Calculated properties

Calculations on RhMn (Pmma) with MS-B86bl (remark: not the ground state; doubtful) yield a calculated bandgap of 0.00 eV.
Calculations on HgZnCuBSe$_{4}$ (I-4) (uniaxial [100] strain of +1%) with PBEsol yield a calculated bandgap of 0.25 eV.
Calculations on CaOF (C2/m) (+3.6% equibiaxial strain in (001)) with r²SCAN yield a calculated bandgap of 4.16 eV.
Calculations on α-TeO2 (P41212) (-1% uniaxial strain along [001]) with HSE06 yield a calculated bandgap of 4.14 eV. When TeO2 (P41212) is measured, the optical gap is 3.69 eV (from a Tauc plot for an indirect gap, at room temperature, by diffuse reflectance, on a powder).
Calculations on GaCuTeS (Cc) (-1% equibiaxial strain in (001)) with B3PW91 yield a calculated bandgap of 1.96 eV.
Calculations on Zr$_{8}$SiC$_{3}$ (R-3m) (at 12 gigapascals) with AM05 yield a calculated bandgap of 0.00 eV.
With TASK, we obtain for C$_{20}$H$_{12}$N$_{4}$S$_{4}$ (C2/c) (at 2 gigapascals) a calculated bandgap of 1.47 eV.
With MS-PBEl, we obtain for SnNiCo (F-43m) (remark: not the ground state) a calculated bandgap of 0.00 eV.
Calculations on BiSrCs (P4/nmm) with HLE16 yield a calculated bandgap of 1.65 eV.
With PBEsol, we obtain for Hg$_{4}$Cd$_{2}$S$_{3}$Se$_{3}$ (Cm) (-2.4% (100) biaxial strain, out-of-plane dimension fixed) a calculated bandgap of 0.00 eV.
With LDA, we obtain for Au$_{4}$TiMg (Cmmm) a calculated bandgap of 0.00 eV.
With B1WC, we obtain for CrScNa$_{2}$Se$_{4}$ (P2/m) (uud state) a calculated bandgap of 1.66 eV.
With PBEsol+DMFT, we obtain for CuAg$_{2}$Co$_{2}$ (R3m) a calculated bandgap of 0.00 eV.
Calculations on MgB$_{2}$GeO$_{6}$ (R-3) (strained +4.5% in shear between [1-100] and [0001]) with evGW0@r²SCAN yield a calculated bandgap of 7.92 eV.
With SCAN+rVV10, we obtain for PtSnTe$_{4}$ (C2/m) a calculated bandgap of 0.00 eV.
Calculations on PdSiTe (Pca2$_{1}$) (+2% equibiaxial strain in (100)) with PBEsol yield a calculated bandgap of 0.00 eV.
Calculations on SnInCu$_{6}$ (P-6m2) (+1.5% equibiaxial strain in (0001)) with LDA (VWN) yield a calculated bandgap of 0.00 eV.
With HSE06, we obtain for Cr2MoS2Se4 (P3m1) a calculated bandgap of 1.09 eV.
Calculations on VZr$_{5}$C$_{6}$ (C2/m) with PBEsol yield a calculated bandgap of 0.00 eV.
With LDA (VWN), we obtain for SnS$_{2}$ (R-3m) (uniaxial [1-100] strain of +1.2%) a calculated bandgap of 1.02 eV. In experiments on unstrained SnS2 (2H polytype, hexagonal layered, P-3m1), the band gap is 2.48 eV (single crystal, 0 K, FTIR optical absorption).
Calculations on IrAl2 (Fm-3m) (+1% uniaxial strain along [111]) with HSE06 yield a calculated bandgap of 0.00 eV.
Calculations on HRhS$_{2}$ (Pmn2$_{1}$) with rev-vdW-DF2 yield a calculated bandgap of 0.33 eV.
With HSE06, we obtain for RhCs$_{3}$H$_{6}$ (Fm-3m) a calculated bandgap of 4.30 eV.
Calculations on Zn$_{3}$Sn$_{3}$Se$_{5}$Te (P3m1) with Hartree-Fock yield a calculated bandgap of 4.55 eV.
Calculations on PbAl$_{3}$Zn$_{6}$Sr$_{3}$Ge$_{2}$ (Fmm2) with PBEsol yield a calculated bandgap of 0.00 eV.
With HSE06+D3(BJ), we obtain for V$_{2}$SnS$_{6}$ (C2/m) (alternating spin-up and spin-down (010) planes) a calculated bandgap of 0.00 eV.
With HSE03, we obtain for Al$_{2}$Ag$_{5}$ (I4/mmm) (at 7.5 gigapascals) a calculated bandgap of 0.00 eV.
Calculations on AlCdPt$_{6}$ (P4/mmm) (cell parameters taken from Pt$_{6}$InAl) with LDA yield a calculated bandgap of 0.00 eV.
With DD-RSH-CAM, we obtain for SnH2F2 (C2/c) (at 1 GPa) a calculated bandgap of 7.90 eV.
Calculations on Cr$_{3}$Te$_{2}$Se$_{2}$ (C2/m) with r²SCAN yield a calculated bandgap of 0.00 eV.
With AM05, we obtain for Mg2In3GaO8 (R-3m) a calculated bandgap of 2.01 eV.
Calculations on Mn$_{2}$Ag$_{5}$Sb (I4mm) with HSE06 yield a calculated bandgap of 0.00 eV.